[PET-MAD-S 1.6 (machine-learned potential)] NbGaO4 [C2/m], +3% biaxial strain in the (010) plane: volume = 12.9 Å³ per atom [measured: unstrained NbGaO4 (C2): volume 12.59 Å³/atom (diffraction)]
[HSE06 hybrid DFT] Pb2SeTe [Pmm2], +0.8% uniaxial strain along [010] (remark: without LO-TO splitting): highest zone-center phonon frequency = 94 cm⁻¹